First-principles data

Compound; Space group; expt.; Method; Result
tetragonal HfAu₂ intermetallic; I4/mmm; a = 3.527, c = 8.663 Å (MoSi2 type); PBE; "mass per unit volume 16.90 g/cm³; mean nearest-neighbor separation 2.920 Å; lattice constant a 3.578 Å; cell length c 8.791 Å; mean bond length between the Hf site and its 10 nearest neighbours 2.926 Å"
elpasolite Cs2LiYCl6; Fm-3m; density 3.31 g/cm³, a = 10.486 Å (diffraction); PBEsol; "mass per unit volume 3.434 g/cm³; mean nearest-neighbor separation 2.792 Å; lattice constant a 10.36 Å; mean bond length between the Li site and its 6 nearest neighbours 2.569 Å"